DFT results

crystal & symmetry & system & method & remark & result & measured \\
\hline
layered lithium niobite & - & +1% equibiaxial strain in (10$\bar{1}$0) & HSE06 hybrid DFT & - & mean atomic volume 9.6 Å^3/atom & unstrained LiNbO2 (P63/mmc): volume = 9.66 Å³/atom (diffraction) \\
K$_{2}$AuP & No. 63 & - & GGA-PBEsol & - & length of lattice vector a 9.732 angstrom; b 7.373 angstrom; length of lattice vector c 6.084 angstrom; theoretical density 4.658 g cm⁻³; nearest-neighbor distance averaged over all atoms 2.835 angstrom & a = 9.787, b = 7.395, c = 6.168 Å (diffraction, on the paper's own axes) \\
GaAl$_{6}$Sb$_{7}$ & No. 160 & - & HSE06 hybrid DFT & doubtful: it includes the strain energy of another functional's geometry & ΔH$_{f}$ -0.28 eV/atom & - \\
AlGaSe$_{5}$ & No. 82 & - & GGA-PBEsol & - & modulus of rigidity (Hill average) 23.77 GPa; Young's modulus (Voigt–Reuss–Hill average) 54.75 GPa; highest Γ-point phonon frequency of the simulation cell 369.5 cm^-1; formation energy referenced to the I4/m phases of Ga$_{2}$Se$_{5}$ and Al$_{2}$Se$_{5}$ 1.159 meV/atom; ν$_{H}$ 0.152; speed of sound (longitudinal, polycrystalline) 3.434 km/s & - \\